ordered W0.5Mo0.5Co (Cmmm, no. 65) was studied in DFT (PBEsol), where its density of states within about 0.2 eV of the Fermi level equals 0.584 states/eV per atom and its mean Fermi velocity equals 4.994 10⁵ m/s. Within DFT (PBEsol), LiMoSO (R3m, no. 160) (at 10 GPa) is found to have a density of states within about 0.2 eV of the Fermi level of 0.370 states/eV per atom and a mean Fermi velocity of 4.698 10⁵ m/s. RhNiCuAl3 (P4mm) was studied in WC, where its density of states within about 0.2 eV of the Fermi level equals 0.309 states/eV per atom. WMoC2 (Pmm2) (+1.6% uniaxial strain along [010]) was studied in DFT (r2SCAN), where its density of states within about 0.2 eV of the Fermi level equals 0.170 states/eV per atom, its mean Fermi velocity equals 4.948 10⁵ m/s, its energy relative to the unstrained cell equals 4.693 meV/atom and its uniaxial stress, positive in tension equals 8.950 GPa. layered perovskite Sr2MoO4 (I4/mmm, no. 139) (same cell size and shape as Sr2SnO4) was studied in DFT (PBEsol), where its density of states within about 0.2 eV of the Fermi level equals 0.364 states/eV per atom and its spin polarisation near the Fermi level equals 25.93 %. TaMoS4 (P-6m2, no. 187) ((0001) biaxial strain, ε∥ = +1.5%, ε⊥ = 0) was studied in DFT-LDA, where its density of states within about 0.2 eV of the Fermi level equals 0.396 states/eV per atom, its energy relative to the unstrained cell equals 7.035 meV/atom and its mean in-plane stress, positive in tension equals 4.174 GPa. La2WSe6 (R-3, no. 148) (at 1.5 GPa) was studied in DFT (PBE), where its density of states within about 0.2 eV of the Fermi level equals 0.467 states/eV per atom. Within rev-vdW-DF2, a free-standing 2D crystal of Re2VS4Se2 (ε_biax = +4% in plane) is found to have a density of states within about 0.2 eV of the Fermi level of 0.336 states/eV per atom, an energy relative to the unstrained cell of 38.17 meV/atom and a mean in-plane stress, positive in tension of 4.938 N/m. VZn3 (Pm-3m, no. 221) was studied in WC, where its density of states within about 0.2 eV of the Fermi level equals 0.475 states/eV per atom, its mean Fermi velocity equals 3.727 10⁵ m/s, its shear modulus (Hill average) equals 73.72 GPa, its Young's modulus (Hill average) equals 186.9 GPa, its elastic constant C11 equals 199.4 GPa and its elastic constant C12 equals 101.2 GPa. Within TPSS, PbSi3C2Ge2 (Cmm2, no. 35) (at 5 GPa) is found to have a density of states within about 0.2 eV of the Fermi level of 0.246 states/eV per atom. Within DFT (PBE), ordered Ag2Sb0.5As0.5 (P4mm, no. 99) is found to have a density of states within about 0.2 eV of the Fermi level of 0.420 states/eV per atom. ordered W0.5Mo0.5N (Pmm2, no. 25) (-1% uniaxial strain parallel to [100]) was studied in DFT (r2SCAN) (remark: doubtful: the average over energy may be far from the value at the Fermi level itself, and can even change the other way), where its density of states within about 0.2 eV of the Fermi level equals 0.504 states/eV per atom. Within DFT (PBEsol), Co6PdNi (Pm, no. 6) (biaxial ε∥ = -3%, (001) plane) is found to have a density of states within about 0.2 eV of the Fermi level of 1.075 states/eV per atom, a spin polarisation near the Fermi level of -71.64 %, a largest spin moment on one atom of 1.645 μB and a mean in-plane stress, positive in tension of -17.76 GPa. Within DFT (PBE), TaN (P63/mmc) (on the lattice of HfN) is found to have a density of states within about 0.2 eV of the Fermi level of 0.275 states/eV per atom. Within optB88-vdW, TaVC2 (P-6m2, no. 187) is found to have a density of states within about 0.2 eV of the Fermi level of 0.473 states/eV per atom. Within DFT (r2SCAN), D022 TaAl3 is found to have a density of states within about 0.2 eV of the Fermi level of 0.134 states/eV per atom, a shear modulus (Hill average) of 115.9 GPa, a Young's modulus (Hill average) of 273.7 GPa, an elastic constant C11 of 270.7 GPa, an elastic constant C12 of 102.9 GPa and an elastic constant C13 of 59.72 GPa. InAlNSb (P3m1) was studied in AM05, where its density of states within about 0.2 eV of the Fermi level equals 0.234 states/eV per atom. simple cubic Sb was studied in DFT-LDA (remark: doubtful), where its density of states within about 0.2 eV of the Fermi level equals 0.471 states/eV per atom. LaPt3B (P6/mmm) (+1.6% biaxial strain in the (0001) plane) was studied in r2SCAN+rVV10, where its density of states within about 0.2 eV of the Fermi level equals 0.413 states/eV per atom. Within TPSS, PbGe (F-43m, no. 216) (same cell size and shape as SnGe) is found to have a density of states within about 0.2 eV of the Fermi level of 0.133 states/eV per atom. Au4Zn (R-3m, no. 166) was studied in TPSS, where its density of states within about 0.2 eV of the Fermi level equals 0.296 states/eV per atom. Within DFT (PBEsol), CeTe (Fm-3m, no. 225) (biaxial ε∥ = +0.75%, (001) plane) is found to have a density of states within about 0.2 eV of the Fermi level of 3.925 states/eV per atom, a mean Fermi velocity of 0.977 10⁵ m/s, a spin polarisation near the Fermi level of 75.54 %, a largest spin moment on one atom of 0.817 μB, an energy relative to the unstrained cell of 1.858 meV/atom and a mean in-plane stress, positive in tension of 1.209 GPa. In the lab, unstrained CeTe (Fm-3m) shows an ordered moment of 0.3 μB (for Ce). Within WC, RhCuAl (P3m1, no. 156) (at 9 GPa) is found to have a density of states within about 0.2 eV of the Fermi level of 0.435 states/eV per atom and a mean Fermi velocity of 5.688 10⁵ m/s. Within DFT (PBE), Ni3PSn2Cl (R3m, no. 160) (under uniaxial strain of +2% in the [11-20] direction, other dimensions fixed) is found to have a density of states within about 0.2 eV of the Fermi level of 0.494 states/eV per atom, an energy relative to the unstrained cell of 1.821 meV/atom and a uniaxial stress, positive in tension of 1.824 GPa. B2 HfCo was studied in WC (remark: not the ground state; doubtful), where its density of states within about 0.2 eV of the Fermi level equals 0.871 states/eV per atom, its spin polarisation near the Fermi level equals -1.23 % and its largest spin moment on one atom equals 0.858 μB. A free-standing 2D crystal of Fe2PbGeI2 was studied in DFT (PBEsol), where its density of states within about 0.2 eV of the Fermi level equals 0.803 states/eV per atom, its spin polarisation near the Fermi level equals -58.38 % and its largest spin moment on one atom equals 2.726 μB. Within DFT (PBEsol), Gd2CuO4 (I4/mmm, no. 139) (remark: doubtful) is found to have a density of states within about 0.2 eV of the Fermi level of 0.111 states/eV per atom and a spin polarisation near the Fermi level of 14.44 %. Within LAK, Au2Mg (I4/mmm, no. 139) is found to have a density of states within about 0.2 eV of the Fermi level of 0.298 states/eV per atom and a mean Fermi velocity of 11.50 10⁵ m/s. A sheet of VS2 (+3% uniaxial strain in its plane, at right angles to a shortest lattice vector) was studied in RPBE, where its density of states within about 0.2 eV of the Fermi level equals 0.274 states/eV per atom, its spin polarisation near the Fermi level equals -13.06 % and its largest spin moment on one atom equals 0.893 μB. Within DFT (PBEsol), Y2NP (R-3m, no. 166) (-1.6% uniaxial strain parallel to [1-100]) is found to have a density of states within about 0.2 eV of the Fermi level of 0.146 states/eV per atom, an energy relative to the unstrained cell of 2.278 meV/atom and a uniaxial stress, positive in tension of -2.505 GPa. Ti4ZnGeC2 (P-6m2, no. 187) (biaxial ε∥ = -1%, (10-10) plane) was studied in DFT (PBE), where its density of states within about 0.2 eV of the Fermi level equals 0.496 states/eV per atom, its energy relative to the unstrained cell equals 2.774 meV/atom and its mean in-plane stress, positive in tension equals -3.008 GPa. Ru5Ir (R32, no. 155) (-1% uniaxial strain parallel to [11-20]) was studied in DFT (r2SCAN), where its density of states within about 0.2 eV of the Fermi level equals 0.812 states/eV per atom, its energy relative to the unstrained cell equals 2.444 meV/atom and its uniaxial stress, positive in tension equals -5.487 GPa.